Simulation summary

PET-MAD-S 1.6 (machine-learned potential) gives ordered CdS0.6Se0.4 (Cm) a volume per atom of 26.7 Å³/atom.
DFT-r2SCAN gives Ba2ZrTiO6 (Fm-3m) a conduction-band effective mass of 0.66 m_0.
HSE06+D3(BJ) gives the point defect In_Ge (site 3 of 5) in ordered Ge2.5Si0.5N4 (Pm) (x_In = 20%) (remark: doubtful: the run may have ended in a false, metastable or unconverged electronic or spin state) a computed largest E_g near the Fermi energy of 2.130 eV, a computed HOMO-LUMO gap of 0.000 eV, a total spin magnetic moment of the cell of 0.250 μB and a maximum site-projected spin moment of 0.296 μB.
EAM (force field) gives Ni3FePd5Co3 (P31m) a volume per atom of 12.9 Å³/atom.
PBE+D3(BJ) gives HfVS4 (P2/c) a lattice parameter a of 5.622 Å, a lattice constant b of 6.847 Å, a length of lattice vector c of 5.884 Å, a volumetric mass density of 5.245 g/cm3, an avg. NN distance r_NN of 2.398 Å and a lattice angle β of the conventional cell of 90.56 degrees.
DFT-r2SCAN gives an IrCoGeSi(001) slab (P21) (9.4 Å thick film) an avg. NN distance r_NN of 2.338 Å, a vertical distance between the film's topmost and bottommost nuclei of 7.682 Å and a minimum distance between any two atoms of 2.254 Å.
BLYP predicts that the neutral point defect O_i in Sc2InAlO6 (R3) (40-atom host supercell) has a computed largest E_g near the Fermi energy of 3.242 eV and a computed HOMO-LUMO gap of 3.242 eV.
DFT-PBEsol predicts that Pt (platinum) has an electronic density of states near the Fermi level (within about 0.4 eV) of 1.494 states/eV per atom, a Drude ħω_p (rms average over x, y and z) of 8.876 eV and a bulk resistivity × MFP, directional mean of 3.454 10⁻¹⁶ Ω m². Experiment gives it a plasma energy of 5.15 eV (Drude fit by eye to infrared optical constants).